vdW-DF2 gives O2U [Fm-3m, #225] a ΔHf of -3.85 eV atom⁻¹. As measured, it has a formation enthalpy of -1085 kJ/mol (uraninite, 298.15 K, combustion calorimetry).

HSE06+D3 gives Pb2Nb2O3(SeO3)4 [C2/c] a calculated band gap Eg of 3.90 eV. In the lab, Pb2Nb2O3(SeO3)4 (monoclinic) shows a band gap of 3.15 eV.

PBE0 predicts that hexagonal ErSi2 has a cell volume per atom of 18.4 Å³/atom.

LAK gives body-centered cubic Li a cell volume per atom of 20.9 Å³/atom. Measurements on it find a volume of 21.61 Å³/atom (293 K, diffraction).

revPBE predicts that LiYF4 [I41/a] has a rigidity modulus μ of the isotropic aggregate of 31.0 GPa, an E_iso of 81.0 GPa, a Poisson's ratio (polycrystalline average) of 0.307, a C11 of 109 GPa, a C12 of 42.5 GPa and a C13 of 49.0 GPa. In the lab, it shows a shear modulus of 32 GPa, a Young's modulus of 75 GPa, a Poisson's ratio of 0.33 (tetragonal), a C11 of 121 GPa (ultrasonic), a C12 of 60.9 GPa (tetragonal, single crystal, 298 K) and a C13 of 52.6 GPa (ultrasonic).

G0W0@HSE06 gives GeIn2Li2S6 [Cc, #9] (on the r2SCAN structure) a calculated band gap Eg of 3.96 eV. In the lab, it shows a band gap of 3.45 eV (powder).

GGA-PBEsol predicts that rock salt NZr [Fm-3m, #225] has a cell volume per atom of 11.8 Å³/atom. In experiments on NZr (Fm-3m), the volume is 11.99 Å³/atom (diffraction).

PBEsol, at 300 K with vibrations, on the crystal relaxed again in that gives K2Mg(CO3)2 [R-3m] a cell volume per atom of 12.3 Å³/atom.

RPBE gives pyrite-type O2Ru a C33 of 434 GPa, a C44 of 151 GPa and a C66 of 151 GPa. Measurements on it find a C44 of 144 GPa (Brillouin scattering).

GGA-PBEsol gives rock-salt YN [Fm-3m] an a-axis lattice constant of 4.856 Å. Measurements on it find a = 4.877 Å (NaCl type, 296 K).

r²SCAN+D4 gives Na2O7Ti3 [P21/m, #11] a cell volume per atom of 12.0 Å³/atom. Experimentally, it has a volume of 12.16 Å³/atom (diffraction).

BEEF-vdW predicts that C14 ScFe2 [P63/mmc] has an a-axis lattice constant of 4.974 Å and a c of 8.114 Å. Measurements on it find a = 4.953, c = 8.093 Å (C14 MgZn2 type, polycrystal, X-ray diffraction).